DFT results

crystal  symmetry  case  functional  remark  result  measured
alpha-GeTe  R3m, no. 160  at 2 GPa  PBE  -  calculated energy band gap 0.45 eV  GeTe (distorted rock salt, R3m) at ambient pressure: band gap = 0.6 eV
normal spinel MgAl₂O₄  -  -3% [001] uniaxial strain, lateral dimensions fixed  PBEsol  -  ⟨dNN⟩ 1.897 angstrom; min. O–1NN distance 1.893 angstrom; longest O–neighbour distance in the first coordination sphere 1.921 angstrom  -
C2 V1 Zr1  R3̄m, no. 166  -  AM05  -  ρλ perpendicular to the c-axis 13.40 10⁻¹⁶ Ω m²; ρ0 × λ (∥ c) 8.788 10⁻¹⁶ Ω m²  -
antifluorite Li₂S  Fm3̄m, no. 225  ε_[111] = -1%, uniaxial  PBEsol  doubtful  average volume per atom 15.0 Å^3/atom  unstrained Li2S (Fm-3m): volume = 15.62 Å³/atom (diffraction)
D022 NbAl₃  -  at 10 GPa  PBEsol  doubtful  300 K lattice-scattering resistivity in the basal plane 16.11 micro-ohm cm; ρc (phonon-limited, 300 K) 13.81 micro-ohm cm; electron-phonon mass enhancement parameter λ 0.044; electron mean free path at 300 K 58.21 nm  -
AlB2-type VB2  P6/mmm  at 15 GPa  PBEsol  -  second-order elastic constant C13 178.0 GPa; second-order elastic constant C33 595.4 GPa; second-order elastic constant C44 285.4 GPa; Poisson's ratio (Voigt–Reuss–Hill average) 0.180; vL (polycrystal) 11.64 km/s; shear sound speed (polycrystalline) 7.268 km/s  -
Al1 Nb1 Rh1 Ru1  P4mm, no. 99  -  PBEsol  -  second-order elastic constant C13 192.4 GPa; second-order elastic constant C33 306.2 GPa; second-order elastic constant C44 110.7 GPa; direction-averaged Drude plasma frequency 4.862 eV; Drude plasma frequency for light polarized in the basal plane 5.019 eV; free-carrier plasma energy in the c direction 4.532 eV  -
zinc-blende ZnSe  F4̄3m, no. 216  under biaxial strain of -1.6% in the (001) plane  SevenNet-0 (machine-learned potential)  -  average volume per atom 23.4 Å^3/atom  unstrained ZnSe (F-43m): volume = 22.76 Å³/atom (diffraction)
wurtzite GaN  P6₃mc, no. 186  -  PBE  -  calculated energy band gap 1.95 eV  band gap = 3.39 eV (2H, 300 K)
MAX-phase Nb₂CGa  -  -  PBEsol  -  D(E) averaged from about 0.2 eV below to about 0.2 eV above EF 0.424 states/eV per atom  -
Na1 S2 Y1  R3̄m, no. 166  -  PBEsol  -  Voigt–Reuss–Hill shear modulus 31.82 GPa; E_VRH 78.40 GPa; second-order elastic constant C11 111.2 GPa; second-order elastic constant C12 29.10 GPa; second-order elastic constant C13 25.29 GPa  -
Au3 Cs1 Te2  P3̄m1, no. 164  -  WC  -  hole effective mass (harmonic mean over directions) 0.965 m0  -
rock-salt KF  -  -  GW (G0W0@PBEsol)  -  calculated energy band gap 9.97 eV  band gap = 10.8 eV
2H-SiC  P6₃mc, no. 186  under biaxial strain of -0.8% in the (0001) plane  PBEsol  -  wavenumber of the lowest-lying optical phonon at the Brillouin zone centre (negative if imaginary) 252.9 1/cm; κl,avg (300 K) 536.5 W/mK; basal-plane (⊥ c) lattice thermal conductivity at T = 300 K 563.6 W/mK; κL,c(300 K) 482.5 W/mK; directionally averaged lattice thermal conductivity at 300 K without isotope scattering 613.5 W/mK  unstrained SiC (4H, P63mc): thermal conductivity = 345 W/(m K) (single crystal, along c, 300 K, semi-insulating); unstrained SiC (hexagonal (listed as wurtzite), P63mc): thermal conductivity = 4.9 W/(cm K); unstrained SiC (hexagonal α, P63mc): thermal conductivity = 490 W/(m K) (single crystal, in the basal plane, 298 K)
N4 W3 Zr1  Pm3̄m, no. 221  -  PW91  -  wavenumber of the lowest-lying optical phonon at the Brillouin zone centre (negative if imaginary) -341.8 1/cm  -
cristobalite-type BAsO4  I-4  at 6 GPa  PBEsol  -  K0 74 GPa  BAsO4 (I-4): bulk modulus = 49 GPa (powder, high-pressure X-ray diffraction)
face-centered cubic Al  -  -  PBEsol  -  K0 82 GPa  bulk modulus = 75 GPa (adiabatic)
CuAl2-type Ta2Ni  I4/mcm  -  PBE  -  D(E) averaged from about 0.2 eV below to about 0.2 eV above EF 1.000 states/eV per atom  -
rock-salt InN  -  -  r2SCAN  -  calculated energy band gap 0.44 eV  InN (P63mc): band gap = 0.7 eV (300 K, direct)
cubic KTaO₃  -  under biaxial strain of +0.75% in the (001) plane  PBEsol  -  volumetric mass density 6.920 g/cm3; ⟨dNN⟩ 2.166 angstrom; min. Ta–1NN distance 1.990 angstrom; longest Ta–neighbour distance in the first coordination sphere 2.010 angstrom; relative change in the (001) interplanar spacing -0.252 %  unstrained KTaO3 (perovskite, Pm-3m): density = 6.97 g/cm³
Al1 Cu1 Ta2  P4/mmm, no. 123  -  PBEsol  -  wavenumber of the lowest-lying optical phonon at the Brillouin zone centre (negative if imaginary) 93.30 1/cm; 300 K lattice-scattering resistivity in the basal plane 21.98 micro-ohm cm; ρc (phonon-limited, 300 K) 57.13 micro-ohm cm; electron-phonon mass enhancement parameter λ 0.516; electron mean free path at 300 K 4.517 nm  -
Br6 Cs2 Na1 Y1  Fm3̄m, no. 225  fixed Cs₂NaYCl₆ cell  PBE  -  calculated Eg (direct) 4.138 eV  -
ordered In₀.₅Al₀.₅N  R3m, no. 160  under biaxial strain of -1.5% in the (0001) plane  PBEsol  -  vL (polycrystal) 7.032 km/s; shear sound speed (polycrystalline) 3.670 km/s; θD from the mean sound velocity 525.1 K  -
T2-MgAl₂C₂  P3̄m1, no. 164  at 2 GPa  GW (G0W0@LDA)  -  calculated energy band gap 2.44 eV  -